Calculated properties

In the lab, In0.5Ga0.5N (alloy, wurtzite, P63mc) shows a band gap of 1.75 eV (film, 295 K, optical absorption). We ran WC on InGaN₂ (P3m1) (at 2 GPa) and found that its calculated smallest direct gap is 0.222 eV.

As measured, GeSe (Pnma) has a smallest direct gap of 1.15 eV (single crystal, room-temperature absorption). When GeSe (germanium selenide) (P6₃mc) is calculated with LDA+SOC, the calculated smallest direct gap is 1.048 eV.

We ran GLLB-SC on TaNbO₅ (P2₁/m) and found that its calculated smallest direct gap is 4.967 eV.

Experimentally, ZrNiSn (F-43m) has a smallest direct gap of 1.0 eV (half-Heusler, single crystal, optical reflectivity with Kramers-Kronig analysis). We ran GW (G0W0@PBE) on half-Heusler zirconium nickel tin and found that its calculated smallest direct gap is 1.631 eV.

We ran PBE on Cd3Zn2S5 (R3m) (+2% uniaxial strain along [11-20], other dimensions held) and found that its calculated smallest direct gap is 1.121 eV.

When TaSbO₅ (Pm) (at 12 GPa) is calculated with RPBE, the calculated smallest direct gap is 1.884 eV.

When PbSiO₃ (lead metasilicate) (Pm3̄m) (+1.6% biaxial strain in the (111) plane) is calculated with HSE06@PBE, the calculated smallest direct gap is 4.310 eV.

When CdSnO₂ (P4mm) (at 2 GPa) is calculated with PBE+D3(BJ), the calculated smallest direct gap is 1.054 eV.

When Al₅InN₆ (P31m) (+3% biaxial strain in the (0001) plane) is calculated with HSE06, the calculated smallest direct gap is 3.705 eV.

In the lab, unstrained AlN (P63mc) shows a band gap of 5.9 eV. We ran LDA on wurtzite AlN (P63mc) (+0.75% biaxial strain in the (0001) plane) and found that its calculated smallest direct gap is 4.103 eV.

We ran HSE06 on a sheet of V2O5 (+3% uniaxial strain along a shortest lattice vector, other dimensions held) and found that its calculated smallest direct gap is 3.939 eV.

When HfZrO4 (Pc) is calculated with PBE0@PBE, the calculated smallest direct gap is 6.488 eV.

In experiments on unstrained NaInO2 (R-3m), the band gap is 3.9 eV (powder). We ran GLLB-SC on NaInO2 (R-3m) (+1.6% biaxial strain in the (0001) plane) and found that its calculated smallest direct gap is 4.187 eV.

We ran PBE0@PBE on BiInGa₂O₆ (R3) (+2.4% shear strain between [1-100] and [0001]) and found that its calculated smallest direct gap is 4.300 eV.

When GaAlSb₂ (R3m) is calculated with SCAN, the calculated smallest direct gap is 0.211 eV.

Experimentally, ZrTiO4 (alloy, Pbcn) has a band gap of 3.65 eV (diffuse reflectance at room temperature). We ran GW (G0W0@PBEsol) on ZrTiO4 (I-4m2) and found that its calculated smallest direct gap is 4.233 eV.

We ran RPBE on Ti₂SnO₆ (C222) and found that its calculated smallest direct gap is 3.401 eV.

When Pb₂HfZrO₆ (R3m) is calculated with PW91, the calculated smallest direct gap is 3.044 eV.

Experimentally, AgBr (phase not stated) has a smallest direct gap of 4.44 eV (4.2 K, exciton peak plus binding energy, optical absorption). When zinc-blende silver bromide is calculated with GW (G0W0@PBE), the calculated smallest direct gap is 2.228 eV.

We ran PBE on Mg₄SnO₅ (R3̄m) and found that its calculated smallest direct gap is 1.133 eV.

We ran PBE0@PBE on K₃TaNb₂O₉ (Cm) (+3% biaxial strain in the (001) plane) and found that its calculated smallest direct gap is 5.236 eV.

We ran LDA on Sn4Ge4Te9S3 (P1) and found that its calculated smallest direct gap is 0.405 eV.

In experiments on Al0.5In0.5N (alloy, wurtzite, P63mc), the optical gap is 2.56 eV (film, sputtered on sapphire, degenerate n-type 10^20-10^21 cm-3, Burstein-Moss shifted). When AlInN₂ (P3m1) is calculated with HSE06@PBE, the calculated smallest direct gap is 2.116 eV.

Experimentally, unstrained ZrS3 (ZrSe3 type, P21/m) has a smallest direct gap of 2.57 eV (single crystal, E perpendicular to b, optical absorption). We ran LDA on ZrS₃ (zirconium trisulfide) (P2₁/m) (+1% biaxial strain in the (001) plane) and found that its calculated smallest direct gap is 1.130 eV.

We ran HSEsol on Sc3AlN4 (P-6m2) and found that its calculated smallest direct gap is 2.853 eV.

We ran PBE0@PBE on zinc-blende SiGe (+1.6% biaxial strain in the (110) plane) and found that its calculated smallest direct gap is 2.695 eV.

When Cd₂SSe (R3m) (+1.5% biaxial strain in the (0001) plane) is calculated with HSE06@PBE, the calculated smallest direct gap is 1.524 eV.

As measured, Ge2SSe (alloy, Pnma) has a smallest direct gap of 1.38 eV (polarised absorption and photoreflectance). We ran GW (G0W0@PBE) on Ge₂SSe (Pmn2₁) and found that its calculated smallest direct gap is 1.592 eV.

We ran GW (G0W0@PBE) on LiScS₂ (R3̄m) and found that its calculated smallest direct gap is 4.213 eV.

When KAlMo2O8 (P-3m1) is calculated with HSE06@PBE, the calculated smallest direct gap is 5.670 eV.

As measured, Mg0.25Zn0.75O (alloy, wurtzite, P63mc) has a band gap of 3.8 eV (film, 300 K, optical absorption). When MgZn₃O₄ (P3m1) (+1% biaxial strain in the (0001) plane) is calculated with GW (G0W0@PBE), the calculated smallest direct gap is 2.367 eV.

When SrPbSbI (R3m) (on the lattice of SrPbAsI) is calculated with r2SCANh, the calculated smallest direct gap is 2.156 eV.